{"formula": "TiNiAl4", "sg": "I212121", "xc": "r2SCAN+rVV10", "remark": "doubtful: it includes the strain energy of another functional's geometry", "energy relative to the F222 order [meV/atom]": -66.19}
{"formula": "NiGeO3", "sg": "R32", "xc": "DFT-LDA", "largest spin moment on one atom [μB]": 1.518}
{"formula": "orthorhombic Pb4SSeTe2", "sg": "Fmmm, orthorhombic", "xc": "r2SCAN meta-GGA", "formation energy [eV/atom]": -0.6}
{"formula": "Co3Zn2B2", "sg": "Cmmm", "case": "spins alternating (100) planes", "xc": "r2SCAN meta-GGA", "density of states within about 0.4 eV of the Fermi level [states/eV per atom]": 0.399, "largest spin moment on one atom [μB]": 1.602}
{"formula": "monoclinic CrLiO2", "sg": "C2/m, monoclinic", "case": "(001) plane strained biaxially by +0.75%", "xc": "DFT (PBEsol)", "magnetic moment [μB/atom]": 0.0}
{"formula": "AlCr2C MAX phase", "sg": "P6_3/mmc, hexagonal", "measured": "shear modulus 121 GPa (ceramic), Young's modulus 299 GPa (polycrystal, parallel to compaction direction, sample density 4.95 g/cm3)", "xc": "HSE06 hybrid DFT", "density of states within about 0.2 eV of the Fermi level [states/eV per atom]": 0.307, "shear modulus (Hill average) [GPa]": 164.3, "Young's modulus (Hill average) [GPa]": 394.7, "elastic constant C11 [GPa]": 437.9, "elastic constant C12 [GPa]": 111.4, "elastic constant C13 [GPa]": 121.2}
{"formula": "Ag2CO3", "sg": "P21/m", "case": "+0.75% uniaxial strain along [100]", "xc": "r2SCAN meta-GGA", "energy relative to the unstrained cell [meV/atom]": 0.010, "uniaxial stress, positive in tension [GPa]": 0.270}
{"formula": "K3GaP2", "sg": "C2/c", "xc": "r2SCAN meta-GGA", "mean distance from the Ga site to its 2 nearest neighbours [Å]": 2.147}
{"formula": "tetragonal Al2Mg6Sr", "sg": "P4/mmm, tetragonal", "case": "+1.5% (001) biaxial strain, out-of-plane dimension fixed", "xc": "PET-OMAD-S (machine-learned potential)", "energy relative to the unstrained cell [meV/atom]": 2.440, "mean in-plane stress, positive in tension [GPa]": 1.068}
{"formula": "orthorhombic Ga2Sr2O5", "sg": "Immm, orthorhombic", "xc": "MACE-MPA-0 (machine-learned potential)", "formation energy [eV/atom]": -2.3}
{"formula": "hexagonal Ag3Ni2Y3", "sg": "P-62m, hexagonal", "case": "(0001) plane strained biaxially by +2%", "xc": "r2SCAN meta-GGA", "strain normal to the (0001) plane [%]": -2.265}
{"formula": "orthorhombic Fe2NbZrP2", "sg": "Pmn2_1, orthorhombic", "case": "sheared by +4.5% between the [001] and [010] axes", "xc": "PBEsol+DMFT", "largest lasting moment of a d shell in the paramagnet [μB]": 0.245, "largest instantaneous moment of a d shell [μB]": 1.716, "mass enhancement of the quasiparticles": 1.303}
{"formula": "tetragonal Hg2Mg3S5", "sg": "I-4m2, tetragonal", "xc": "mTASK", "calculated band gap [eV]": 2.2}
{"formula": "cubic NbC", "sg": "F-43m, cubic", "xc": "TPSS", "remark": "doubtful: it includes the strain energy of another functional's geometry", "energy relative to the rocksalt structure [meV/atom]": 655.1}
{"formula": "galena (PbS)", "case": "(110) plane strained biaxially by +1%", "measured": "unstrained PbS (Fm-3m): volume 25.86 Å³/atom (120 K, diffraction)", "xc": "PET-MAD-S 1.6 (machine-learned potential)", "volume [Å³/atom]": 27}
{"formula": "rhombohedral NiB4", "sg": "R-3m, rhombohedral", "case": "(0001) plane strained biaxially by +0.8%", "xc": "PET-OMat-S (machine-learned potential)", "volume [Å³/atom]": 7}
{"formula": "Ba3Al2Ge2", "sg": "Immm", "xc": "DFT-LDA", "density of states within about 0.2 eV of the Fermi level [states/eV per atom]": 0.565}
{"formula": "orthorhombic UBC", "sg": "Cmcm, orthorhombic", "case": "+2.4% (001) biaxial strain, out-of-plane dimension fixed", "xc": "HSE06 hybrid DFT", "calculated band gap [eV]": 0.0}
{"formula": "rhombohedral CrCoLa2O6", "sg": "R-3, rhombohedral", "xc": "DFT (PBEsol)", "formation energy [eV/atom]": -2.6}
{"formula": "Mg2SnSiAs4", "sg": "I-4", "case": "-2% biaxial strain in the (100) plane", "xc": "BLYP+D3(BJ)", "calculated band gap [eV]": 1.2}
{"formula": "orthorhombic NiTiSrAs2", "sg": "F222, orthorhombic", "xc": "MACE-MPA-0 (machine-learned potential)", "bulk modulus [GPa]": 58}
{"formula": "hexagonal Bi2ZrTi3P2", "sg": "P-6m2, hexagonal", "xc": "HSE06 hybrid DFT", "volume [Å³/atom]": 19}
{"formula": "tetragonal Al3NiRu2", "sg": "P4/mmm, tetragonal", "case": "-1.6% uniaxial strain parallel to [001]", "xc": "vdW-DF2", "density of states within about 0.2 eV of the Fermi level [states/eV per atom]": 0.553}
{"formula": "LiH3NBr", "sg": "P21", "case": "on the lattice of LiH3NI", "xc": "rev-vdW-DF2", "hole mass (harmonic mean over directions) [m_e]": 2.049}